DFT results

When Sr2CoWO6 (P21/c) is measured, the volume is 12.39 Å³/atom (diffraction). When strontium cobalt tungstate in Fm$\bar{3}$m, no. 225 is calculated with PET-OMat-S (machine-learned potential), the average volume per atom is 12.9 Å³/atom.
When GaAu$_{3}$ in Pnma, no. 62 is calculated with PET-OMat-S (machine-learned potential), the average volume per atom is 18.3 Å³/atom.
When YGeTaO$_{6}$ in P$\bar{3}$1m, no. 162 is calculated with r2SCAN meta-GGA, the average volume per atom is 12.3 Å³/atom.
Experimentally, Al4CO4 (Cmc21) has a volume of 12.46 Å³/atom (diffraction). When aluminum tetraoxycarbide in Cmc2$_{1}$, no. 36 is calculated with MACE-MPA-0 (machine-learned potential), the average volume per atom is 12.6 Å³/atom.
We ran HISS on Al$_{3}$Fe$_{4}$Mn in P4/mmm, no. 123 (ε_[001] = +2%, uniaxial) (remark: doubtful: it relaxed to a cell whose proportions differ from the given one's by over 8%) and found that its average volume per atom is 14.5 Å³/atom.
We ran MACE-MPA-0 (machine-learned potential) on BiAlMg$_{2}$O$_{6}$ in R3, no. 146 (+0.8% (0001) biaxial strain) and found that its average volume per atom is 11.2 Å³/atom.
We ran r²SCAN+D3(BJ) on Ti2PdS6 in P-1 and found that its average volume per atom is 19.0 Å³/atom.
Experiment gives SiO2 (P63/mmc) a volume of 15.23 Å³/atom (diffraction). When β-tridymite silica is calculated with rigid-ion Morse (force field), the average volume per atom is 17.0 Å³/atom.
We ran r2SCAN meta-GGA on ZrLi$_{2}$Na$_{2}$S$_{2}$O$_{2}$ in C2/m, no. 12 and found that its average volume per atom is 14.9 Å³/atom.
When Ni$_{3}$Co$_{3}$FeMn in Cccm, no. 66 (+2% (001) biaxial strain) is calculated with r2SCAN meta-GGA, the average volume per atom is 11.3 Å³/atom.
When Sn3ZnS4 in R-3m is calculated with r2SCAN meta-GGA, the average volume per atom is 22.3 Å³/atom.
When Ni$_{3}$CaSi$_{2}$ in P6/mmm, no. 191 (-1% (10$\bar{1}$0) biaxial strain) is calculated with r2SCAN meta-GGA, the average volume per atom is 13.7 Å³/atom.